First-principles data

PBE+D3(BJ) run on HfReSe4 (P2/m), at 4 GPa finished: lattice constant a = 5.890 Å, lattice constant b = 3.401 Å, lattice constant c = 5.839 Å, density = 9.663 g/cm³, mean distance to the nearest neighbour = 2.552 Å, mean distance from the Re site to its 6 nearest neighbours = 2.540 Å
LDA run on Sr2ZrRuO6 (P4/mmm) (remark: doubtful) finished: energy of formation = -3.00 eV per atom
GGA-PBEsol run on rhombohedral SnCdSb2 (R3m, #160), +1.5% [1-100] uniaxial strain finished: calculated band gap = 0.00 eV
PET-MAD-S 1.6 (machine-learned potential) run on orthorhombic Cu3Ru3Sc2C2 (Pmmm, #47) finished: energy of formation = -0.10 eV per atom
WC run on PbSb2O6-type CaSb2O6 (P-31m), +0.75% uniaxial strain along [1-100] finished: calculated band gap = 2.81 eV [experimental value: unstrained CaSb2O6 (P-31m): band gap 5.0 eV (powder, optical)]
GLLB-SC run on rhombohedral Ga5InN6 (R3, #146) finished: hole mass (harmonic mean over directions) = 0.402 m_e
r²SCAN run on trigonal ZrS2 (P-3m1, #164), -2.25% (0001) biaxial strain, out-of-plane dimension fixed (remark: doubtful: it includes the strain energy of another functional's geometry) finished: energy relative to the unstrained cell = 35.18 meV/atom
LDA run on MoOs2Al (Fm-3m) (remark: without LO-TO splitting) finished: top optical phonon = 320 cm⁻¹
rev-vdW-DF2 run on hexagonal BAs (P63/mmc, #194), +4.5% [11-20] uniaxial strain (remark: doubtful) finished: lattice constant c = 7.411 Å
SevenNet-0 (machine-learned potential) run on tetragonal TiHfO4 (P-4m2, #115), at 5 GPa finished: volume = 10.3 Å³ per atom
GFN1-xTB (tight binding) run on tetragonal Ge3C (P-4m2, #115) finished: elastic constant C44 = 50.36 GPa, Poisson's ratio (Hill average) = 0.285, Vickers hardness (empirical estimate) = 7.444 GPa, longitudinal speed of sound in a polycrystal = 5.567 km/s, transverse speed of sound in a polycrystal = 3.053 km/s, elastic Debye temperature = 386.4 K
PET-OMat-S (machine-learned potential) run on tetragonal Mn2Co3Fe5 (P4/mmm, #123) finished: lowest optical phonon at the zone centre (negative if imaginary) = 88.18 cm⁻¹
CHGNet 0.3.0 (machine-learned potential) run on cubic Pb3La (Pm-3m, #221) finished: shear modulus (Hill average) = 10.88 GPa, Young's modulus (Hill average) = 30.18 GPa, elastic constant C11 = 53.48 GPa, elastic constant C12 = 40.29 GPa, elastic constant C44 = 15.21 GPa, Poisson's ratio (Hill average) = 0.387
HSE06@PBE run on Sb4S3Se3, freestanding sheet (remark: doubtful) finished: ionization potential = 5.99 eV
r²SCAN run on Ti8C5 (R-3m), +0.5% biaxial strain in the (0001) plane finished: density of states within about 0.4 eV of the Fermi level = 0.465 states/eV per atom, energy relative to the unstrained cell = 0.834 meV/atom, mean in-plane stress, positive in tension = 2.147 GPa
SevenNet-l3i5 (machine-learned potential) run on rhombohedral TaAg2SbO6 (R-3, #148) finished: bulk modulus = 178 GPa